First-principles data

PET-MAD-S 1.6+D3(BJ) (machine-learned potential) run on ordered Cd0.8Hg0.2S0.8Se0.2 [Cm], (010) facet, slab thickness = 4.2 Å finished: surface energy per unit area = 0.44 J/m2
HISS run on Ag5Al3 [R3m], (11-20) surface, 4.4 Å film (remark: doubtful: the cells may differ in a second way, such as a distortion that only some of them made, so their differences needn't come from the stated change) finished: workfunction = 4.36 eV
LDA+U run on anticotunnite dilithium oxide, substitutional chromium impurity at the lithium site (Cr_Li) (3-fold site), 1 out of 32 finished: computed widest DOS gap near the Fermi level EF = 2.418 eV, computed energy gap between occupied and unoccupied states = 2.418 eV [expt.: undoped Li2O (Fm-3m): band gap 8.0 eV]
HSE06 run on MoSi2-type AlAu2 [I4/mmm], substitutional antimony impurity at the aluminum site (Sb_Al), 1 out of 9 finished: energy of substitution = 1.91 eV
optPBE-vdW run on SrAgIn2 [R-3m] (remark: without LO-TO splitting) finished: maximum zone-center phonon frequency (no LO-TO splitting) = 134 1/cm
r2SCAN run on ordered SrPd2P0.5Sb1.5 [P-4m2], substitutional tin impurity at the antimony site (Sn_Sb) (4-fold site), 1 out of 12 finished: a-axis lattice constant = 4.596 Å, lattice constant c = 10.53 Å, ⟨dNN⟩ (dopant site, 4-fold coordination) = 2.598 Å, relative change in volume per atom = -0.078 %
r2SCAN+D3(BJ) run on InBi2Te4 (indium bismuth telluride) [R-3m] finished: formation energy per atom = -0.28 eV/atom
r2SCAN+SOC run on NbCu2 intermetallic [P6_3/mmc] finished: DOS near EF (about ±0.4 eV) = 1.050 states/eV per atom